DFT results

| Formula | Symmetry | System | Functional | Remark | Net moment [μB per atom] | experiment |
|---|---|---|---|---|---|---|
| NaFeClBr3 | No. 1 | on the lattice of AgFeClBr3 | HSE06 | - | 0.0 | - |
| USn3 | P4/mmm | - | r2SCAN | - | 0.0 | - |
| NiCO3 | No. 167 | +1% uniaxial strain along [1-100] | SCAN | not the ground state | 0.4 | - |
| barium ruthenium cobalt oxide Ba2RuCoO6 | No. 225 | - | LDA | - | 0.5 | - |
| CrIr3 | Pm-3m | +1.5% uniaxial strain along [111], other dimensions held | LDA | - | 0.3 | - |
| CoIn4Cu5 | P3m1 | - | LAK | - | 0.2 | - |
| Ni3Co intermetallic | No. 194 | - | r2SCAN | - | 1.1 | Ni3Co (Fm-3m): saturation moment per atom = 0.9 μB (extrapolated to 0 K and infinite field, magnetic induction) |
| FeAu intermetallic | No. 166 | spins alternating (10-11) planes | PBEsol | - | 0.0 | - |
| DyAgCu3Au | R3m | - | GAM | - | 0.8 | - |
| VSn2S4Se2 | P-3m1 | - | HSE06+D3(BJ) | - | 0.1 | - |
| Fe6GaTl | P4/mmm | -0.75% biaxial strain in the (001) plane | HSE06 | - | 2.1 | - |
| L10 CoPt | P4/mmm | +4.5% biaxial strain in the (001) plane, other dimensions held | OFR2 | - | 1.2 | unstrained CoPt (P4/mmm): net moment = 1.2 μB/atom |
| Zn2Gd intermetallic | No. 227 | - | SCAN | - | 0.0 | - |
| iron tungsten chloride FeWCl7 | No. 1 | - | LDA | - | 0.3 | - |
| CoNi4Cu3 | P2/m | -1% biaxial strain in the (001) plane | r2SCAN | - | 0.5 | - |
| Co4NiSi5 | P4/m | - | r2SCAN | - | 0.2 | - |
| chromium sulfide Cr7S8 | No. 12 | - | r2SCAN | not the ground state | 1.4 | - |
| scandium vanadium nitride Sc3VN4 | No. 13 | - | HSE06 | - | 0.0 | - |
| Fe7Cr6 intermetallic | No. 166 | - | rMS-RPBEl | doubtful | 0.3 | - |
| Sr2NiTeO6 | No. 87 | - | HSE06 | not the ground state | 0.2 | - |
| Fe3Pt2Ni intermetallic | No. 12 | at 9 GPa | HSE06 | - | 1.8 | - |
| Mo3MnIr4 intermetallic | No. 65 | - | PBEsol | - | 0.2 | - |
| Fe2Pt2Pd5 intermetallic | No. 12 | spins alternating (010) planes | PBEsol | - | 0.0 | - |
| thallium cadmium chromium bromide TlCdCrBr6 | No. 149 | - | mTASK | - | 0.3 | - |